Computed values

GGA-PBE predicts that mu-Fe₇Nb₆ (biaxially strained by +2% in the (0001) plane) has a cell parameter a of 4.964 angstrom, a cell parameter along the c axis of 26.20 angstrom, a density of 8.448 g/cm^3, a mean distance to the closest neighbouring atom of 2.551 angstrom, a shortest center-to-vertex distance in the Fe coordination polyhedron of 2.430 angstrom and a d_max from Fe to its first coordination shell of 2.945 angstrom.
GGA-PBEsol predicts that AlGaIn₂N₄ (space group P3m1, No. 156) (-2.4% strain applied along the [0001] axis) has a cell parameter a of 3.356 angstrom, a cell parameter along the c axis of 10.68 angstrom, a density of 6.096 g/cm^3, a mean distance to the closest neighbouring atom of 1.979 angstrom, a shortest center-to-vertex distance in the N coordination polyhedron of 1.870 angstrom and a d_max from N to its first coordination shell of 2.164 angstrom.
r²SCAN gives AlInSb₂ (space group P3m1, No. 156) (+1.5% strain applied along the [11-20] axis) a cell parameter a of 4.486 angstrom, a cell parameter along the c axis of 7.385 angstrom, a density of 4.922 g/cm^3, a mean distance to the closest neighbouring atom of 2.720 angstrom, a shortest center-to-vertex distance in the Sb coordination polyhedron of 2.682 angstrom and a d_max from Sb to its first coordination shell of 2.841 angstrom.
GGA-PBE gives Sn₂Hf₄SiGeO₁₆ (space group Pmmm, No. 47) (-1% strain applied along the [010] axis) a cell parameter a of 6.291 angstrom, a cell length b of 6.639 angstrom, a cell parameter along the c axis of 6.734 angstrom, a density of 7.724 g/cm^3, a mean distance to the closest neighbouring atom of 1.956 angstrom and a shortest center-to-vertex distance in the Si coordination polyhedron of 1.855 angstrom.
GGA-PBE gives Ni₂NbZr₃ (space group Fd-3m, No. 227) a cell parameter a of 12.00 angstrom.
GGA-PBE gives Cu₂CdCa₃O₆ (space group P2/m, No. 10) a cell parameter a of 5.073 angstrom, a cell length b of 4.064 angstrom, a cell parameter along the c axis of 7.574 angstrom, a density of 4.875 g/cm^3, a mean distance to the closest neighbouring atom of 2.073 angstrom and an angle β between the conventional lattice vectors a and c of 96.19 degrees.
GGA-PBEsol predicts that TiHf₂N₃ (space group Immm, No. 71) (biaxially strained by +1.5% in the (010) plane) has a cell parameter a of 3.172 angstrom, a cell length b of 4.385 angstrom, a cell parameter along the c axis of 9.493 angstrom, a density of 11.24 g/cm^3, a mean distance to the closest neighbouring atom of 2.193 angstrom and a shortest center-to-vertex distance in the Ti coordination polyhedron of 2.193 angstrom.
r²SCAN gives SnCd₄S₃Te₂ (space group I4mm, No. 107) (at a pressure of 1 GPa) a cell parameter a of 4.136 angstrom, a cell parameter along the c axis of 28.32 angstrom, a density of 6.305 g/cm^3, a mean distance to the closest neighbouring atom of 2.666 angstrom, a shortest center-to-vertex distance in the Te coordination polyhedron of 2.934 angstrom and a d_max from Te to its first coordination shell of 2.944 angstrom.
GGA-PBEsol gives Fe2Co3PtNi2 (space group Pmmm) (-2% biaxial strain in the (001) plane) a cell parameter a of 3.512 angstrom, a cell length b of 3.526 angstrom, a cell parameter along the c axis of 7.165 angstrom, a density of 11.25 g/cm^3, a mean distance to the closest neighbouring atom of 2.462 angstrom and a shortest center-to-vertex distance in the Ni coordination polyhedron of 2.468 angstrom.
GGA-PBEsol gives Zn2Te3O8 (space group C2/c) (+2% biaxial strain in the (001) plane) a cell parameter a of 12.83 angstrom, a cell length b of 5.313 angstrom, a cell parameter along the c axis of 11.52 angstrom, a density of 5.505 g/cm^3, a mean distance to the closest neighbouring atom of 1.939 angstrom and a shortest center-to-vertex distance in the Zn coordination polyhedron of 2.014 angstrom. Experiment gives Zn2Te3O8 (C2/c) a = 12.673 Å (powder X-ray diffraction, on the paper's own axes).
PBE+D3(BJ) gives CuBr-IV a cell parameter a of 3.794 angstrom, a density of 5.766 g/cm^3, a mean distance to the closest neighbouring atom of 2.506 angstrom, a shortest center-to-vertex distance in the Cu coordination polyhedron of 2.506 angstrom and a d_max from Cu to its first coordination shell of 2.682 angstrom. Experiment gives CuBr (zincblende, F-43m) a density of 5.17 g/cm³.
rev-vdW-DF2 gives Ge₂SbGaTe₅ (space group P3m1, No. 156) (biaxially strained by -1.5% in the (0001) plane) a cell parameter a of 4.132 angstrom, a cell parameter along the c axis of 17.04 angstrom, a density of 6.425 g/cm^3, a mean distance to the closest neighbouring atom of 2.912 angstrom, a shortest center-to-vertex distance in the Te coordination polyhedron of 2.763 angstrom and a d_max from Te to its first coordination shell of 3.171 angstrom.
PBE+U gives Co₃CdCs₄F₁₂ (space group C2, No. 5) a cell parameter a of 10.99 angstrom, a cell length b of 6.347 angstrom, a cell parameter along the c axis of 10.88 angstrom and an angle β between the conventional lattice vectors a and c of 109.6 degrees.
GGA-PBEsol gives WN₂ (space group P-6m2, No. 187) (+1% strain applied along the [1-100] axis) a cell parameter a of 2.916 angstrom, a cell parameter along the c axis of 3.883 angstrom, a density of 12.38 g/cm^3, a mean distance to the closest neighbouring atom of 1.634 angstrom, a shortest center-to-vertex distance in the N coordination polyhedron of 1.411 angstrom and a d_max from N to its first coordination shell of 1.411 angstrom. In experiments on unstrained WN2 (phase not stated), the density is 7.7 g/cm³ (298 K).
GGA-PBEsol gives In₄Se₃ (space group Pnnm, No. 58) (biaxially strained by +2.4% in the (001) plane) a cell parameter a of 12.57 angstrom, a cell length b of 15.22 angstrom, a cell parameter along the c axis of 4.070 angstrom, a density of 5.936 g/cm^3, a mean distance to the closest neighbouring atom of 2.727 angstrom and a shortest center-to-vertex distance in the Se coordination polyhedron of 2.646 angstrom. Measurements on In4Se3 (Pnnm) find a = 12.308 Å (single crystal, single-crystal X-ray diffraction, on the paper's own axes).
PBE+U gives FeAg₃K₂O₄ (space group Ibam, No. 72) a cell parameter a of 5.632 angstrom, a cell length b of 11.19 angstrom and a cell parameter along the c axis of 11.98 angstrom.
GGA-PBE predicts that NbTaTe₅ (space group Pm, No. 6) (at a pressure of 6 GPa) has a cell parameter a of 5.346 angstrom, a cell length b of 5.398 angstrom, a cell parameter along the c axis of 8.084 angstrom, a density of 6.872 g/cm^3, a mean distance to the closest neighbouring atom of 2.675 angstrom and a shortest center-to-vertex distance in the Ta coordination polyhedron of 2.614 angstrom.
GGA-PBE predicts that AlCuAgPt (space group Pmmm, No. 47) (+1.2% strain applied along the [001] axis) has a cell parameter a of 3.618 angstrom, a cell length b of 3.889 angstrom, a cell parameter along the c axis of 4.229 angstrom, a density of 10.98 g/cm^3, a mean distance to the closest neighbouring atom of 2.656 angstrom and a shortest center-to-vertex distance in the Cu coordination polyhedron of 2.656 angstrom.
LDA gives TiMgO₃ (space group P4mm, No. 99) (at a pressure of 15 GPa) a cell parameter a of 3.609 angstrom, a cell parameter along the c axis of 3.966 angstrom, a density of 3.864 g/cm^3, a mean distance to the closest neighbouring atom of 1.845 angstrom, a shortest center-to-vertex distance in the Ti coordination polyhedron of 1.726 angstrom and a d_max from Ti to its first coordination shell of 1.726 angstrom. In the lab, TiMgO3 (geikielite, R-3) at ambient pressure shows a density of 3.895 g/cm³.
GGA-PBEsol gives HgLi₂GeO₄ (space group C222₁, No. 20) (+3% strain applied along the [010] axis) a cell parameter a of 7.482 angstrom, a cell length b of 8.510 angstrom, a cell parameter along the c axis of 6.390 angstrom, a density of 5.731 g/cm^3, a mean distance to the closest neighbouring atom of 1.873 angstrom and a shortest center-to-vertex distance in the Hg coordination polyhedron of 2.211 angstrom.
GGA-PBEsol predicts that GaInY₂Se₆ (space group P-6m2, No. 187) has a cell parameter a of 4.409 angstrom, a cell parameter along the c axis of 15.97 angstrom, a density of 5.163 g/cm^3, a mean distance to the closest neighbouring atom of 2.649 angstrom, a shortest center-to-vertex distance in the Ga coordination polyhedron of 2.536 angstrom and a d_max from Ga to its first coordination shell of 2.546 angstrom.
GGA-PBE predicts that Al₆CuRu₂ (space group C2/m, No. 12) (at a pressure of 5 GPa) has a cell parameter a of 8.885 angstrom, a cell length b of 3.147 angstrom, a cell parameter along the c axis of 9.452 angstrom, a density of 5.741 g/cm^3, a mean distance to the closest neighbouring atom of 2.579 angstrom and a shortest center-to-vertex distance in the Ru coordination polyhedron of 2.577 angstrom.
PBE+U predicts that CaCr2Ge2O8 (space group P-3c1) has a cell parameter a of 5.333 angstrom and a cell parameter along the c axis of 15.97 angstrom.
LDA gives VTa₂N₃ (space group P-6, No. 174) (biaxially strained by -2.25% in the (0001) plane) a cell parameter a of 4.943 angstrom, a cell parameter along the c axis of 2.833 angstrom, a density of 12.60 g/cm^3, a mean distance to the closest neighbouring atom of 2.013 angstrom, a shortest center-to-vertex distance in the V coordination polyhedron of 2.039 angstrom and a d_max from V to its first coordination shell of 2.039 angstrom.